Computed values

With QSGW with the vertex, we obtain for wurtzite CdTe (space group P63mc) a fundamental gap from vertex-corrected quasiparticle self-consistent GW of 1.94 eV and a smallest direct gap in vertex-corrected quasiparticle self-consistent GW of 1.94 eV. As measured, CdTe (P63mc) has a band gap of 1.47 eV (film, UV-Vis absorption).

Calculations on CuAlTe2 (space group I-42d) with QSGW with the vertex yield a fundamental gap from vertex-corrected quasiparticle self-consistent GW of 2.47 eV and a smallest direct gap in vertex-corrected quasiparticle self-consistent GW of 2.47 eV. Experiment gives it a band gap of 2.06 eV (approximate) and a band gap of 2.06 eV.

With QSGW with the vertex, we obtain for ordered Ga<sub>0.5</sub>Al<sub>0.5</sub>Sb (space group R3m, rhombohedral) a fundamental gap from vertex-corrected quasiparticle self-consistent GW of 1.19 eV and a smallest direct gap in vertex-corrected quasiparticle self-consistent GW of 1.19 eV.

With QSGW with the vertex, we obtain for CaMgGe (space group Pnma, orthorhombic) a fundamental gap from vertex-corrected quasiparticle self-consistent GW of 0.54 eV and a smallest direct gap in vertex-corrected quasiparticle self-consistent GW of 0.65 eV.

Calculations on SrGeO<sub>3</sub> (space group Pm-3m, cubic) with QSGW with the vertex yield a fundamental gap from vertex-corrected quasiparticle self-consistent GW of 3.48 eV and a smallest direct gap in vertex-corrected quasiparticle self-consistent GW of 4.19 eV. When it is measured, the band gap is 2.7 eV (cubic perovskite) and the smallest direct gap is 3.5 eV (cubic perovskite).

Calculations on CsGaS2-mC16 (space group C2/c) with QSGW with the vertex yield a fundamental gap from vertex-corrected quasiparticle self-consistent GW of 5.43 eV and a smallest direct gap in vertex-corrected quasiparticle self-consistent GW of 5.43 eV.

Calculations on Cd<sub>2</sub>OS (space group I-42d, tetragonal) with QSGW with the vertex yield a fundamental gap from vertex-corrected quasiparticle self-consistent GW of 2.01 eV and a smallest direct gap in vertex-corrected quasiparticle self-consistent GW of 2.01 eV.

Calculations on ZnAlPS (space group R3m) with QSGW with the vertex yield a fundamental gap from vertex-corrected quasiparticle self-consistent GW of 3.45 eV and a smallest direct gap in vertex-corrected quasiparticle self-consistent GW of 3.50 eV.

Calculations on LiNO2·H2O (space group P21/c) with QSGW with the vertex yield a fundamental gap from vertex-corrected quasiparticle self-consistent GW of 8.41 eV and a smallest direct gap in vertex-corrected quasiparticle self-consistent GW of 8.43 eV.

With QSGW with the vertex, we obtain for Ba<sub>2</sub>Nb<sub>2</sub>O<sub>7</sub> (space group C2/m, monoclinic) a fundamental gap from vertex-corrected quasiparticle self-consistent GW of 7.47 eV and a smallest direct gap in vertex-corrected quasiparticle self-consistent GW of 7.47 eV.

With QSGW with the vertex, we obtain for B1 CaPo a fundamental gap from vertex-corrected quasiparticle self-consistent GW of 2.99 eV and a smallest direct gap in vertex-corrected quasiparticle self-consistent GW of 3.09 eV.

With QSGW with the vertex, we obtain for beta-AlF<sub>3</sub> a fundamental gap from vertex-corrected quasiparticle self-consistent GW of 15.40 eV and a smallest direct gap in vertex-corrected quasiparticle self-consistent GW of 15.40 eV. In the lab, AlF3 (R-3c) shows a band gap of 11.0 eV (approximate value).

With QSGW with the vertex, we obtain for chalcopyrite CaGeN<sub>2</sub> a fundamental gap from vertex-corrected quasiparticle self-consistent GW of 4.75 eV and a smallest direct gap in vertex-corrected quasiparticle self-consistent GW of 4.75 eV.

Calculations on Ba2Sc2O5 (space group Pbam) with QSGW with the vertex yield a fundamental gap from vertex-corrected quasiparticle self-consistent GW of 5.80 eV and a smallest direct gap in vertex-corrected quasiparticle self-consistent GW of 5.93 eV.

With QSGW with the vertex, we obtain for SbSe<sub>2</sub> (space group C2/m, monoclinic) a fundamental gap from vertex-corrected quasiparticle self-consistent GW of 0.95 eV and a smallest direct gap in vertex-corrected quasiparticle self-consistent GW of 1.00 eV.

With QSGW with the vertex, we obtain for K<sub>2</sub>P (space group R-3m, rhombohedral) a fundamental gap from vertex-corrected quasiparticle self-consistent GW of 1.21 eV and a smallest direct gap in vertex-corrected quasiparticle self-consistent GW of 1.35 eV.

With QSGW with the vertex, we obtain for GaSe<sub>2</sub> (space group P-1, triclinic) a fundamental gap from vertex-corrected quasiparticle self-consistent GW of 2.03 eV and a smallest direct gap in vertex-corrected quasiparticle self-consistent GW of 2.03 eV.

Calculations on ZnInGeAs3 (space group Cm) with QSGW with the vertex yield a fundamental gap from vertex-corrected quasiparticle self-consistent GW of 0.40 eV and a smallest direct gap in vertex-corrected quasiparticle self-consistent GW of 0.40 eV.

With QSGW with the vertex, we obtain for Al2GeTe (space group I-42d) a fundamental gap from vertex-corrected quasiparticle self-consistent GW of 1.92 eV and a smallest direct gap in vertex-corrected quasiparticle self-consistent GW of 1.92 eV.

With QSGW with the vertex, we obtain for MgHgSi<sub>2</sub>P<sub>4</sub> (space group I-4, tetragonal) a fundamental gap from vertex-corrected quasiparticle self-consistent GW of 2.40 eV and a smallest direct gap in vertex-corrected quasiparticle self-consistent GW of 2.42 eV.

With QSGW with the vertex, we obtain for ZnIn2SnAs4 (space group I-42m) a fundamental gap from vertex-corrected quasiparticle self-consistent GW of 0.63 eV and a smallest direct gap in vertex-corrected quasiparticle self-consistent GW of 0.63 eV.

Calculations on Cu<sub>3</sub>VSe<sub>2</sub>S<sub>2</sub> (space group Cmm2, orthorhombic) with QSGW with the vertex yield a fundamental gap from vertex-corrected quasiparticle self-consistent GW of 1.49 eV and a smallest direct gap in vertex-corrected quasiparticle self-consistent GW of 1.99 eV.

With QSGW with the vertex, we obtain for Cd<sub>2</sub>Sn<sub>2</sub>BiP<sub>3</sub> (space group C2, monoclinic) a fundamental gap from vertex-corrected quasiparticle self-consistent GW of 0.53 eV and a smallest direct gap in vertex-corrected quasiparticle self-consistent GW of 0.53 eV.

Calculations on zinc-blende AlP (space group F-43m) with QSGW with the vertex yield a fundamental gap from vertex-corrected quasiparticle self-consistent GW of 2.69 eV and a smallest direct gap in vertex-corrected quasiparticle self-consistent GW of 4.40 eV. Experimentally, it has a band gap of 2.52 eV (0 K, indirect) and a smallest direct gap of 3.63 eV (zincblende, at zone centre, extrapolated to 0 K).